Calculated properties

| compound | symmetry | case | method | remark | calculated E_gap [eV] | experiment |
|---|---|---|---|---|---|---|
| TiMoCN | R3m, no. 160 | - | DFT-PBEsol | - | 0.00 | - |
| Hf3ZrO8 | I-42m | -3% uniaxial strain along [001] | DFT-PBEsol | - | 4.03 | - |
| Sc4AsN3 | Cm | on the lattice of In4AsN3 | LAK | - | 1.11 | - |
| GaAlO3 | C2/m | on the lattice of InAlO3 | HSE06@PBE | - | 3.50 | GaAlO3 (alloy, R-3c): band gap 6.45 eV (film, XPS energy-loss onset) |
| CuAu-ordered Ga0.5Al0.5N | P-4m2, no. 115 | (001) plane strained biaxially by +2%, remaining dimensions unchanged | DFT-PBE | - | 2.39 | - |
| rutile TiO2 | P42/mnm | -3% biaxial strain in the (110) plane | TPSS | - | 2.13 | unstrained TiO2 (rutile, P42/mnm): band gap 3.05 eV (crystalline) |
| As2ScB3N6 | P3m1, no. 156 | at 8 GPa | PBE+D3(BJ) | - | 0.00 | - |
| ordered Sn0.75Ge0.25O2 | I-42m, no. 121 | at 10 GPa | DFT (LDA) | - | 1.28 | - |
| ordered K0.5Li0.5Te0.25Se0.75 | P3m1, no. 156 | at 0.5 GPa | HSE06@PBE | - | 1.26 | - |
| GeBi2SeTe3 | - | ultrathin sheet | PBE0@PBE | - | 1.86 | - |
| cubic BaTiO3 | - | - | GW (G₀W₀@PBE) | - | 3.09 | band gap 3.41 eV (thermal gap from high-temperature equilibrium conductivity (above 600 C), conductivity minimum vs PO2) |
| ordered Ge0.5Si0.5O2 | P21212, no. 18 | -1.2% (100) biaxial strain | HSE06@PBE | - | 5.59 | - |
| Ba2HfPbO6 | P4/mmm, no. 123 | -1.2% uniaxial deformation along [001] | DFT-HSE06 | - | 1.77 | - |
| GaAl3O6 | R-3 | - | HSE06@PBE | - | 6.53 | GaAl3O6 (alloy, R-3c): band gap 7.88 eV (film, XPS energy-loss onset) |
| Ni | Fm-3m, no. 225 | - | SCAN | - | 0.00 | band gap 0 eV (a metal, no gap) |
| Hf2ZrAl | Pmm2, no. 25 | -0.8% (010) biaxial strain | DFT-PBE | - | 0.00 | - |
| In2TeP | Imma | - | DFT-PBE | - | 0.00 | - |
| ordered Si0.5Sn0.5 | P-6m2, no. 187 | - | HSE06@PBE | - | 0.48 | - |
| ordered Sn0.5Si0.5O2 | Cmmm, no. 65 | (010) plane strained biaxially by +1.5%, remaining dimensions unchanged | DFT-PBEsol | - | 1.66 | - |
| WMo3SSe7 | - | sheet | HSE06@PBE | - | 2.00 | - |
| Nb3SnSe2S6 | - | ultrathin sheet | DFT-PBEsol | - | 0.00 | - |
| AgBiO3 | R-3 | -2.4% biaxial strain in the (0001) plane | RPBE | - | 0.00 | unstrained AgBiO3 (R-3): optical gap 0.87 eV (diffuse reflectance) |
| Cd2Zn | I4/mmm, no. 139 | - | DFT (LDA) | - | 0.00 | - |
| WSe3 | P4/ncc, no. 130 | - | DFT-HSE06 | - | 0.94 | - |
| Ta2SiTe2 | - | ultrathin sheet | MS2 | - | 0.00 | - |
| CaF2 | Fm-3m, no. 225 | - | PBE0@PBE | - | 10.30 | band gap 12.0 eV (fluorite) |
| HgO | F-43m | - | DFT-HSE06 | - | 0.00 | HgO (Pnma): band gap 2.19 eV (powder, photoconductivity) |
| Hf2V | P-3m1, no. 164 | (0001) plane strained biaxially by +2%, remaining dimensions unchanged | PW91 | - | 0.00 | - |
| SnZnO2 | P4mm, no. 99 | - | PBEsol+D3(BJ) | - | 1.42 | - |
| W2MoS6 | P3m1, no. 156 | +3% (0001) biaxial strain | GFN1-xTB (tight binding) | doubtful: it relaxed to a cell whose proportions differ from the given one's by over 8% | 0.33 | - |
| Cr3Fe3Ge2 | Amm2 | +1.5% shear strain between [100] and [010] | DFT-PBEsol | - | 0.00 | - |
| Hg2ZnTe3 | C2, no. 5 | - | DFT-HSE06 | - | 1.26 | - |